Simulation summary

| compound | symmetry | case | method | result | measured |
|---|---|---|---|---|---|
| GaPt2Fe | I4/mmm | +2% uniaxial strain along [001] | r2SCAN meta-GGA | N(E) within ~0.2 eV of E_F 0.333 states/eV per atom; average band velocity magnitude at E_F 6.588 10⁵ m/s; spin polarisation in the vicinity of the Fermi level -32.01 %; largest atomic spin magnetic moment 3.133 Bohr magnetons | - |
| CoFeNb10 | I4/mmm | - | r2SCAN meta-GGA | a 4.596 Å; cell parameter along the c axis 19.20 Å; density 8.547 g/cc; mean NN distance 2.781 Å | - |
| Mn2LaSiN | Cmcm | -0.75% uniaxial strain along [100] | DFT (PBEsol) | largest atomic spin magnetic moment 1.915 Bohr magnetons | - |
| 1T-PtS2 | P-3m1 | +3% biaxial strain in the (10-10) plane | DSH | calculated minimum direct energy gap 1.508 eV | - |
| La2Zr2O7 | Fd-3m | +2.4% biaxial strain in the (111) plane | HSE06 hybrid DFT | cell volume per atom 14.7 Å3/atom | unstrained La2Zr2O7 (Fd-3m): volume 14.35 Å³/atom (diffraction) |
| WTa2S4Se2 | P-6m2 | - | r2SCAN+D3(BJ) | cell volume per atom 20.3 Å3/atom | - |
| MnMg3O4 | Pmmm | -0.8% biaxial strain in the (010) plane | r2SCAN meta-GGA | net magnetization 0.00 Bohr magnetons per atom | - |
| GdNiO2 | R-3m | - | DFT (PBEsol) | cell volume per atom 15.6 Å3/atom | - |